Simulation summary

According to DFT (PBEsol), tetragonal hafnium(IV) oxide (under biaxial strain of +2% in the (110) plane) has a mean in-plane stress, positive in tension of 7.986 GPa.

At the DFT (PBEsol) level, scandium aluminum carbide (ScAl3C3) [P63/mmc, #194] (uniaxial strain ∥ [0001]: +1%) shows a volume of 12 Å³/atom. When unstrained ScAl3C3 (P63/mmc) is measured, the volume is 11.68 Å³/atom (diffraction).

According to vdW-DF-C09, LiInO2 (lithium indate) [P63/mmc, #194] has a formation energy of -1.8 eV/atom.

According to r2SCAN meta-GGA, indium scandium aluminum nitride (InSc2AlN4) [I-4m2, #119] has a volume of 11 Å³/atom.

According to DFT (PBEsol), layered hexagonal scandium(III) nitride (input structure: wurtzite (B4)) has a shear modulus (Hill average) of 70.82 GPa, a Young's modulus (Hill average) of 186.8 GPa, an energy relative to the rocksalt structure of 141.3 meV/atom and a Poisson's ratio (Hill average) of 0.319.

According to DFT (PBE), IrCo2NiAl4 intermetallic [Pmmm, #47] has a net magnetic moment of 0.1 μB/atom.

According to DFT (PBEsol), rutile-type zirconium(IV) oxide (under biaxial strain of +0.5% in the (001) plane) has an energy relative to the unstrained cell of 0.541 meV/atom and a mean in-plane stress, positive in tension of 1.675 GPa.

According to vdW-DF-C09, a 2D form of lutetium lanthanum telluride (LuLaTe6) (-1.5% equibiaxial in-plane strain) has a density of states within about 0.2 eV of the Fermi level of 0.231 states/eV per atom.

At the DFT (PBEsol) level, Ti4CN3 [R-3m] shows a volume of 9 Å³/atom.

According to revTPSS, NiSe (nickel monoselenide) [Fm-3m, #225] has a volume of 15 Å³/atom. Measurements on NiSe (P63/mmc) find a volume of 15.51 Å³/atom (diffraction).

According to GFN1-xTB (tight binding), a sheet of ZrMoSe4 (+1% uniaxial strain in its plane, at right angles to a shortest lattice vector) has an energy relative to the unstrained cell of 0.441 meV/atom and a uniaxial stress, positive in tension of 0.489 N/m.

At the revPBE level, tin germanide (SnGe) [Imm2, #44] (uniaxial strain ∥ [010]: +3.6%) shows a calculated band gap of 0.0 eV.